DFT results

We ran MACE-MPA-0 (machine-learned potential) on V3Fe4 (space group I4/mmm) and found that its volume is 12.2 Å³ per atom. We ran mBEEF on PuIn2 (space group Fd-3m) and found that its volume is 25.2 Å³ per atom. When C2H9N11O8 (space group C2/c) (at 1 GPa) is calculated with HSE06+D3(BJ), the volume is 8.9 Å³ per atom. Measurements on C2H9N11O8 (C2/c) at ambient pressure find a volume of 9.18 Å³/atom (100 K, diffraction). When trigonal HgB2C8N8 (space group P-3m1, No. 164) (at 1.5 GPa) is calculated with r2SCAN+D3(BJ), the volume is 15.3 Å³ per atom. We ran HSE06 on tetragonal BaCaCuZn4Ge3 (space group P-4m2, No. 115) (-3% biaxial strain in the (001) plane) and found that its volume is 19.5 Å³ per atom. When rhombohedral PtPd3Ga4 (space group R3, No. 146) is calculated with PBEsol, the volume is 14.6 Å³ per atom. We ran PBEsol on tetragonal Ag2CoSiTe4 (space group I-42m, No. 121) and found that its volume is 27.4 Å³ per atom. We ran rev-vdW-DF2 on rhombohedral TaS2 (tantalum disulphide) (space group R-3m, No. 166) (-2% uniaxial strain along [11-20]) and found that its volume is 19.3 Å³ per atom. Measurements on unstrained TaS2 (Fmm2) find a volume of 35.06 Å³/atom (diffraction). We ran r2SCAN on tetragonal IrMn8 (space group I4/mmm, No. 139) (remark: not the ground state; doubtful) and found that its volume is 10.9 Å³ per atom. We ran MACE-MPA-0 (machine-learned potential) on tetragonal La2Pt4InSi3 (space group P-4m2, No. 115) and found that its volume is 19.7 Å³ per atom. We ran r2SCAN+D3(BJ) on trigonal TiTa2S2Se4 (space group P3m1, No. 156) and found that its volume is 21.8 Å³ per atom. When post-aragonite strontium carbonate is calculated with HSE06, the volume is 11.9 Å³ per atom. In the lab, SrCO3 (Pnma) shows a volume of 12.95 Å³/atom (diffraction). When monoclinic Y8ON (space group C2, No. 5) (+1.5% biaxial strain in the (010) plane) is calculated with PET-OMat-S (machine-learned potential), the volume is 29.3 Å³ per atom. We ran PBEsol on tetragonal SmSF (space group P4/nmm, No. 129) and found that its volume is 16.9 Å³ per atom. Measurements on it find a volume of 17.18 Å³/atom (diffraction). When hexagonal IrGa (space group P63/mmc, No. 194) is calculated with r2SCAN+rVV10, the volume is 15.7 Å³ per atom. When IrGa (Pm-3m) is measured, the volume is 13.55 Å³/atom (diffraction). We ran PET-OMat-S (machine-learned potential) on orthorhombic In2Al2PAs3 (space group Cmmm, No. 65) (at 2 GPa) and found that its volume is 20.2 Å³ per atom. We ran SG4 on CeNiHg (space group P-62m) and found that its volume is 19.7 Å³ per atom. We ran PET-OMat-S (machine-learned potential) on rhombohedral Pt3Cu4 (space group R3m, No. 160) (-2% biaxial strain in the (0001) plane) and found that its volume is 13.4 Å³ per atom. We ran r2SCAN on rhombohedral In4BPSb4 (space group R3m, No. 160) and found that its volume is 30.6 Å³ per atom. We ran r2SCAN on rhombohedral W6Cu7 (space group R-3m, No. 166) (+2% uniaxial strain along [1-100]) and found that its volume is 13.3 Å³ per atom. We ran vdW-DF-C09 on rhombohedral HfTi3WC5 (space group R3m, No. 160) and found that its volume is 10.5 Å³ per atom. We ran vdW-DF-C09 on tetragonal LaHgGa2Al4 (space group P4/mmm, No. 123) and found that its volume is 20.4 Å³ per atom. When Bi2GeO5 (space group Cmc21) (-1.5% biaxial strain in the (001) plane) is calculated with PBEsol, the volume is 14.2 Å³ per atom. When unstrained Bi2GeO5 (Cmc21) is measured, the volume is 14.46 Å³/atom (diffraction). We ran PET-OMAD-S (machine-learned potential) on orthorhombic InGa3PNBi2 (space group Pmm2, No. 25) and found that its volume is 23.0 Å³ per atom. When Sb2AsTe (space group R-3m) is calculated with PET-MAD-S 1.6 (machine-learned potential), the volume is 27.8 Å³ per atom. We ran PET-OMat-S (machine-learned potential) on rhombohedral Cs3K2AuBi2 (space group R-3m, No. 166) and found that its volume is 45.1 Å³ per atom. We ran SOGGA on tetragonal Pd12AuSn3 (space group P4/mmm, No. 123) (-2% uniaxial strain along [001]) and found that its volume is 15.3 Å³ per atom. When β-magnesium molybdate (+3% uniaxial strain along [100]) is calculated with SevenNet-l3i5 (machine-learned potential), the volume is 14.2 Å³ per atom. In experiments on unstrained MgMoO4 (C2/m), the volume is 13.23 Å³/atom (293 K, diffraction). When Sn4SiGe3 (space group R3m) is calculated with MACE-MPA-0 (machine-learned potential), the volume is 28.6 Å³ per atom. When cubic TiMo4In (space group F-43m, No. 216) is calculated with PBEsol, the volume is 16.8 Å³ per atom. We ran r2SCAN on Zr2Mo3WO16 (space group P1) (+0.5% biaxial strain in the (001) plane) and found that its volume is 13.1 Å³ per atom. When tetragonal SnO2 (tin(IV) oxide) (space group I4/m, No. 87) is calculated with MACE-MPA-0 (machine-learned potential), the volume is 15.6 Å³ per atom. Experiment gives SnO2 (P42/mnm) a volume of 11.92 Å³/atom (diffraction).